Computed values

| Formula | Space group | System | observed | Method | Remark | Result |
|---|---|---|---|---|---|---|
| InMnAgF₆ | P321 | - | - | DFT (r2SCAN) | - | largest spin moment on one atom 4.630 μB |
| CrNaSe₂ | C2/m | at 1 GPa | CrNaSe2 (R-3m) at ambient pressure: ordered moment = 2.3 μB (for Cr, neutron diffraction) | hybrid DFT (HSE06) | not the ground state | largest spin moment on one atom 3.163 μB |
| cubic perovskite RuBaO₃ | - | - | - | HSEsol | - | largest spin moment on one atom 1.102 μB |
| Sr4Ti2CrO10 | I4/mmm | - | - | DFT (r2SCAN) | - | largest spin moment on one atom 2.010 μB |
| Mn₂P₂S₃Se₃ | R3 | +1% biaxial strain in the (0001) plane, other dimensions held | unstrained MnPS1.5Se1.5 (alloy, layered rhombohedral, MnPSe3 type, R-3): ordered moment = 4.37 μB (for Mn, 15 K, neutron magnetic PDF) | r2SCAN+rVV10 | - | largest spin moment on one atom 4.391 μB; energy relative to the unstrained cell 1.760 meV/atom; mean in-plane stress, positive in tension 1.296 GPa |
| EuGa4 | I4/mmm | +4.5% biaxial strain in the (001) plane | - | DFT-PBE | - | largest spin moment on one atom 6.567 μB; energy relative to the unstrained cell 17.90 meV/atom; mean in-plane stress, positive in tension 2.933 GPa |
| Mn₂ScLaO₆ | P-3m1 | - | - | DFT-PBE | - | largest spin moment on one atom 3.932 μB |
| NiF₂ | - | 2D slab | - | TPSS | - | largest spin moment on one atom 1.702 μB |
| Ti4MgZnS8 | F-43m | - | - | WC | doubtful | largest spin moment on one atom 0.113 μB |
| Mn2CuAs2O8 | P21/c | - | - | DFT (r2SCAN) | - | largest spin moment on one atom 4.510 μB |
| HgVF6 | P42/mcm | - | - | PBE+U | - | largest spin moment on one atom 0.990 μB |
| InCoLiF₆ | P321 | - | - | PBE+U | - | largest spin moment on one atom 2.810 μB |
| MnPbSr₂O₆ | P-3m1 | - | - | PBE0 | not the ground state | largest spin moment on one atom 2.624 μB |
| Mn5FeSn2 | Amm2 | at 15 GPa | - | DFT (r2SCAN) | - | largest spin moment on one atom 2.014 μB |
| MnRh₃O₆ | Cmmm | - | - | DFT (r2SCAN) | - | largest spin moment on one atom 4.290 μB |
| CoMg₂B₂O₆ | Pnnm | - | - | DFT (r2SCAN) | - | largest spin moment on one atom 2.670 μB |